First-principles data

* K$_2$S [Fm$\bar{3}$m], at 3 GPa: DFT (PBEsol) cell length a 7.041 Å, mass per unit volume 2.098 g/cm3, average nearest-neighbor distance ⟨d$_{NN}$⟩ 3.049 Å, shortest K nearest-neighbour distance 3.049 Å, maximum distance from K to its first-shell neighbors 3.049 Å, (V − V$_0$)/V$_0$ -10.68 % [observed: K2S (cF12, Fm-3m) at ambient pressure: a = 7.4 Å; K2S (cubic, Fm-3m) at ambient pressure: density = 1.74 g/cm³ (298 K)]
* hexagonal TaB$_2$: DFT (PBEsol) cell length a 3.085 Å, lattice parameter c 3.286 Å, mass per unit volume 12.42 g/cm3, average nearest-neighbor distance ⟨d$_{NN}$⟩ 1.995 Å, shortest B nearest-neighbour distance 1.781 Å, maximum distance from B to its first-shell neighbors 1.781 Å [observed: a = 3.065, c = 3.283 Å (C32, 73 at% B, quenched), density = 12620 kg/m³ (hexagonal)]
* half-Heusler TiNiSn [F-43m], at 2.5 GPa: DFT (r2SCAN) cell length a 5.873 Å, mass per unit volume 7.385 g/cm3, average nearest-neighbor distance ⟨d$_{NN}$⟩ 2.543 Å, shortest Ti nearest-neighbour distance 2.543 Å, maximum distance from Ti to its first-shell neighbors 2.543 Å, (V − V$_0$)/V$_0$ -1.747 % [observed: TiNiSn (AgAsMg type, F-43m) at ambient pressure: density = 7.14 g/cm³ (powder, X-ray density); TiNiSn (F-43m) at ambient pressure: a = 5.935 Å (X-ray powder diffraction)]
* MgZnSe$_2$ [P3m1], -1% isotropic strain within the (0001) plane: DFT (PBEsol) cell length a 4.045 Å, lattice parameter c 6.764 Å, mass per unit volume 4.291 g/cm3, average nearest-neighbor distance ⟨d$_{NN}$⟩ 2.466 Å, shortest Zn nearest-neighbour distance 2.439 Å, maximum distance from Zn to its first-shell neighbors 2.468 Å
* CsCl-type CaTl [Pm-3m]: DFT (PBEsol) cell length a 3.823 Å, mass per unit volume 7.263 g/cm3, average nearest-neighbor distance ⟨d$_{NN}$⟩ 3.311 Å [observed: a = 3.851 Å (CsCl type)]
* Heusler HfPd2Al [Fm-3m], at 4 GPa: DFT (PBEsol) cell length a 6.301 Å, mass per unit volume 11.11 g/cm3, average nearest-neighbor distance ⟨d$_{NN}$⟩ 2.729 Å, shortest Al nearest-neighbour distance 2.729 Å, maximum distance from Al to its first-shell neighbors 2.729 Å, (V − V$_0$)/V$_0$ -2.154 % [observed: HfPd2Al (Fm-3m) at ambient pressure: a = 6.373 Å (polycrystal, powder X-ray diffraction)]
* half-Heusler YNiSb: DFT (PBEsol) cell length a 6.271 Å, mass per unit volume 7.256 g/cm3, average nearest-neighbor distance ⟨d$_{NN}$⟩ 2.715 Å, shortest Sb nearest-neighbour distance 2.715 Å, maximum distance from Sb to its first-shell neighbors 2.715 Å [observed: a = 6.312 Å (diffraction)]
* ScAuGe [P6$_3$mc]: DFT (r2SCAN) cell length a 4.323 Å, lattice parameter c 6.915 Å, mass per unit volume 9.333 g/cm3, average nearest-neighbor distance ⟨d$_{NN}$⟩ 2.676 Å [observed: a = 4.308, c = 6.846 Å (X-ray diffraction)]
* LaCo$_2$B$_2$ [I4/mmm], uniaxial strain ∥ [001]: +1%: DFT (PBEsol) cell length a 3.550 Å, lattice parameter c 10.23 Å, mass per unit volume 7.167 g/cm3, average nearest-neighbor distance ⟨d$_{NN}$⟩ 2.183 Å, shortest La nearest-neighbour distance 3.035 Å, maximum distance from La to its first-shell neighbors 3.550 Å [observed: unstrained LaCo2B2 (I4/mmm): a = 3.61, c = 10.2 Å (polycrystal, powder X-ray diffraction)]
* antifluorite Li$_2$Te [Fm$\bar{3}$m], uniaxial strain ∥ [111]: -1.2%: DFT (PBEsol) cell length a 6.432 Å, mass per unit volume 3.531 g/cm3, average nearest-neighbor distance ⟨d$_{NN}$⟩ 2.770 Å, shortest Li nearest-neighbour distance 2.770 Å, maximum distance from Li to its first-shell neighbors 2.790 Å, average strain perpendicular to the loading direction 0.239 % [observed: unstrained Li2Te (Fm-3m): a = 6.517 Å; unstrained Li2Te (fluorite, Fm-3m): density = 3.39 g/cm³ (X-ray)]
* zircon-type LuVO$_4$ [I4$_1$/amd]: DFT (PBEsol) cell length a 7.018 Å, lattice parameter c 6.187 Å, mass per unit volume 6.320 g/cm3, average nearest-neighbor distance ⟨d$_{NN}$⟩ 1.798 Å, mean nearest-neighbour (NN) distance of vanadium for a coordination number of 4 1.709 Å [observed: a = 7.023, c = 6.231 Å (zircon, 298 K, powder XRD Rietveld), density = 6.23 g/cm³ (zircon type)]
* GaAl$_2$P$_2$As [I$\bar{4}$m2]: DFT (PBEsol) cell length a 3.909 Å, lattice parameter c 16.57 Å, mass per unit volume 3.418 g/cm3, average nearest-neighbor distance ⟨d$_{NN}$⟩ 2.383 Å
* AlB2-type TiB$_2$ [P6/mmm], at 5 GPa: DFT (PBEsol) cell length a 3.003 Å, lattice parameter c 3.162 Å, mass per unit volume 4.674 g/cm3, average nearest-neighbor distance ⟨d$_{NN}$⟩ 1.938 Å, shortest Ti nearest-neighbour distance 2.346 Å, maximum distance from Ti to its first-shell neighbors 2.346 Å [observed: TiB2 (P6/mmm) at ambient pressure: a = 3.03, c = 3.23 Å; TiB2 (hexagonal, P6/mmm) at ambient pressure: density = 4520 kg/m³]
* AlBN$_2$ [P$\bar{4}$m2]: DFT (PBEsol) cell length a 2.796 Å, lattice parameter c 4.126 Å, mass per unit volume 3.389 g/cm3, average nearest-neighbor distance ⟨d$_{NN}$⟩ 1.693 Å
* NaNCO [R3m]: DFT (PBEsol) cell length a 3.620 Å, lattice parameter c 15.09 Å, mass per unit volume 1.891 g/cm3, average nearest-neighbor distance ⟨d$_{NN}$⟩ 1.511 Å [observed: a = 3.576, c = 15.1 Å, density = 1.937 g/cm³ (F5_1 type)]
* theta-TaN [P-6m2]: DFT (PBEsol) cell length a 2.924 Å, lattice parameter c 2.871 Å, mass per unit volume 15.23 g/cm3, average nearest-neighbor distance ⟨d$_{NN}$⟩ 2.216 Å, minimum distance from Ta to any other atom 2.216 Å [observed: a = 2.938, c = 2.883 Å (diffraction); TaN (hexagonal, P-62m): density = 14.36 g/cm³ (theoretical density)]